Calculated properties

compound; symmetry; system; method; remark; result; experiment
ordered V3As0.2P12.8; C2, #5; -; r2SCAN; -; "rigidity modulus 57 GPa; E-modulus 138 GPa"; -
Hf4AlN2; Cmcm; (130) surface; RPBE; -; RPBE adsorption energy of CO -2.068 eV; -
Ti9O2N4; C2/m, #12; -; r2SCAN; -; bulk elastic modulus 210 GPa; -
Pb2HgO6S; P-1, #2; -; r2SCAN; -; calculated lowest direct bandgap 3.27 eV; -
CrFe3As4; Pm; -; r2SCAN; -; "mass per unit volume 7.25 g/cm^3; E_hull (compound itself excluded from the hull) 49 meV/atom; cohesive energy per atom 3.75 eV/atom; total density of states (TDOS) at EF 0.52 per eV per atom"; -
PaRu2Al; Fm-3m; -; r2SCAN; -; volume per atom 17.2 Å³/atom; -
LaRuGe; P4/nmm; compare: mixture; PBEsol against the same mixture relaxed again; -; E(compound) − E(competing-phase mixture) in PBEsol -32 meV/atom; -
SnBaO2; P2_1/c, #14; -; r2SCANh; -; total magnetic moment per atom 0.00 μ_B/atom; -
SnZnRb2Se4; I-4, #82; -; the study of doping limits (r2SCAN, against HSE06's band edges); -; "p-type pinning energy relative to the VBM 0.29 eV; E_CBM − E_pin for n-type doping 0.40 eV"; -
YSiSe3; P21/c; -; r2SCAN; -; clamped-ion permittivity ε∞ computed with the r2SCAN functional 7.49; -
CoTi; Pm-3m, #221; -; PBEsol; -; "rigidity modulus 60 GPa; E-modulus 162 GPa"; shear modulus = 54 GPa, Young's modulus = 143 GPa
Mo3CoK4O12; P-1, #2; -; r2SCAN+U; -; total magnetic moment per atom 0.00 μ_B/atom; -
witherite (BaCO3); Pnma; -; r2SCAN+rVV10; -; volume per atom 14.9 Å³/atom; volume = 15.19 Å³/atom (diffraction)
AgTi2Si2; P4/mbm, #127; -; r2SCAN; -; total magnetic moment per atom 0.00 μ_B/atom; -
AgHoBaS3; C2/m, #12; -; HSE06; 4f levels left out; "calculated lowest direct bandgap 1.92 eV; calculated Eg (with SOC) 1.85 eV"; -
Cu2Ni15Y2; R-3m, #166; -; r2SCAN; -; minimum anti-site pair energy 0.08 eV; -